DFT results

TaW4(100) surface [I4/m, no. 87], 7.1-Å-thick slab by HSE06 (remark: doubtful: it includes the strain energy of another functional's geometry) -> surface energy 4.0 J/m2
Sr3SiO5 [P4/ncc] by r2SCAN -> lattice constant a 6.957 Å, lattice constant c 10.79 Å; vs lab value: a = 6.951, c = 10.761 Å (diffraction)
SnSi3Ge4 [Pm, no. 6], neutral silicon-site vacancy (site 1 of 6), 32-atom host supercell, chemical potentials taken from the elemental phases by r2SCAN (remark: doubtful) -> defect formation energy 2.3 eV
wurtzite GaP [P63mc, no. 186], cobalt substituting for gallium, sublattice concentration 1/18 by PBEsol+SOC -> net spin moment of the cell 1.999 μB, largest spin moment on one atom 1.447 μB, largest orbital moment on one atom, in size 0.107 μB
RuCoCu2 [P4/mmm, no. 123] by PBEsol -> bulk modulus 215 GPa
Rh3Pt12Cu [P4/mmm, no. 123] by r2SCAN -> elastic constant C33 350.7 GPa, elastic constant C44 97.22 GPa, Poisson's ratio (Hill average) 0.362
BaN3Cl [P21/m, no. 11], neutral nitrogen-on-chlorine antisite, cell size N_atoms = 30 by HSE06 -> mean outward shift of the defect site's first shell of neighbours -0.035 Å, largest shift of a host atom 0.131 Å
Sc2Pd [Fd-3m, no. 227], silver substituting for palladium, sublattice concentration 1/8 by SOGGA (remark: doubtful: the moment doesn't fit the electron count, so bands are partly filled on this k-mesh) -> computed gap between filled and empty levels 0.000 eV
TiMoAlN [P63mc, no. 186], tungsten substituting for molybdenum, sublattice concentration 1/8 by HSE06 -> density of states within about 0.4 eV of the Fermi level 0.441 states/eV per atom
Mg2Sc2Pd3Pt9 [I4/mmm, no. 139] by r2SCAN+SOC (remark: doubtful: it includes the strain energy of another functional's geometry) -> energy of mixing from MgScPd6 and MgScPt6 in the P4/mmm structure -2.489 meV/atom
Pb3Zn2S5 [C2/m] by rev-vdW-DF2 -> hole mass (harmonic mean over directions) 0.307 m_e
Hf2IrSi2, slab model of the (100) surface, slab thickness of about 8 Å, surface indexed in the ordered cell by r2SCAN -> work function 4.4 eV